Calculated properties

According to PET-OMat-S (machine-learned potential), GdAgGe [P6₃/mmc] (remark: without LO-TO splitting) has a highest optical phonon frequency at Γ of 204 1/cm.

According to PBEsol, CaCuBr₆ [R-3] has a mass per unit volume of 4.541 g/cm3, a mean nearest-neighbour distance of 2.530 Å, a length of lattice vector a of 6.161 Å, a c-axis lattice parameter of 19.46 Å and an average first-shell bond length around the Br site of 2.475 Å.

At the HSE06 level, Ag₂CdSiS₂Se₂ [C2] (+1.6% uniaxial strain along [010], other dimensions held) shows a mean nearest-neighbour distance of 2.344 Å, a shortest Cd nearest-neighbour distance of 2.610 Å and a distance from Cd to its farthest first-shell neighbor of 2.691 Å.

According to rev-vdW-DF2, Nb2Sn3SSe9 [P3m1] has a DOS near E_F (about ±0.4 eV) of 0.320 states/eV per atom.

At the PET-OMat-S (machine-learned potential) level, HfVPd₁₀ [C2/m] shows a frequency of the lowest Γ-point optical mode (negative values denote imaginary frequencies) of 73.64 1/cm.

At the LDA level, B2 TaRu [Pm-3m] (at 3 GPa) shows an atomic volume of 15 Å³/atom. Measurements on TaRu (Pm-3m) at ambient pressure find a volume of 16.19 Å³/atom (diffraction).

At the PET-OMat-S (machine-learned potential) level, Ni₂AuSn₂ [P3m1] shows a formation energy of -0.2 eV/atom.

At the PBEsol level, MgZrPd [P-62m] shows a length of lattice vector a of 7.390 Å, a c-axis lattice parameter of 3.524 Å, a mass per unit volume of 6.633 g/cm3 and a mean nearest-neighbour distance of 2.722 Å.

According to PBEsol, NiW₈ [I4/mmm] has a formation energy of 0.1 eV/atom.

According to PBEsol, Pt₇Cu [Fm-3m] (+1% uniaxial strain along [111]) has a DOS near E_F (about ±0.2 eV) of 1.220 states/eV per atom, an E_strain of 1.255 meV per atom and a uniaxial tensile stress (negative in compression) of 2.775 GPa.

At the PBEsol level, Hf3TiRh4Si4 [Pm] shows a DOS near E_F (about ±0.4 eV) of 0.642 states/eV per atom.

At the r2SCAN50 level, 84R-SiC shows an atomic volume of 10 Å³/atom. In experiments on it, the volume is 10.36 Å³/atom (diffraction).

According to r2SCAN+D3(BJ), LuPd₃Au [P-1] (remark: doubtful: it includes the strain energy of another functional's geometry) has a formation energy of -0.7 eV/atom.

At the PET-MAD-S 1.6 (machine-learned potential) level, Sn₃S₄Te₂ [P3m1] (remark: doubtful: it includes the strain energy of another functional's geometry) shows a formation energy of -0.3 eV/atom.

According to PBEsol, InGa3N3Sb [Cm] has an atomic volume of 19 Å³/atom.

According to rMS-RPBEl, UReB3 [P63/mmc] has a theoretical band-gap energy of 0.0 eV.

At the MACE-MPA-0+D3(BJ) (machine-learned potential) level, Ga₇AlTeSe₇ [P3m1] shows an atomic volume of 25 Å³/atom.

According to HSE06, gamma-MgH₂ [Pbcn] (-0.8% uniaxial strain along [010]) has a theoretical E_g^dir of 4.802 eV, an orientationally averaged effective hole mass (harmonic average) of 1.043 m_e, an E_strain of 0.182 meV per atom and a uniaxial tensile stress (negative in compression) of -0.622 GPa.

At the r2SCAN+D3(BJ) level, TiTaSTe3 [P3m1] (on the lattice of ZrTaSTe3) shows a DOS near E_F (about ±0.2 eV) of 0.641 states/eV per atom.

According to r2SCAN, antiperovskite Ba3SnO [Pm-3m] (+1.2% biaxial strain in the (110) plane) has a mass per unit volume of 5.462 g/cm3, a mean nearest-neighbour distance of 2.966 Å, a shortest Sn nearest-neighbour distance of 3.839 Å, a distance from Sn to its farthest first-shell neighbor of 3.912 Å and a lattice strain perpendicular to the (110) planes of -0.684 %.

According to LAK, Co2IrAl4 [R-3m] (remark: doubtful: it includes the strain energy of another functional's geometry) has a formation energy of -0.5 eV/atom.

At the PBEsol+DMFT level, Sr2RhCdN [P4/mmm] shows a largest screened d-shell local moment in the paramagnetic phase of 0.016 μ_B, a largest equal-time local magnetic moment of any d shell of 1.145 μ_B and an effective mass enhancement of 1.032.

According to optPBE-vdW, Y2Zr2Se7 [C2/m] has a theoretical band-gap energy of 1.2 eV.

At the HSE06 level, PbLaAgS₂Se [Cmcm] shows a formation energy of -1.2 eV/atom.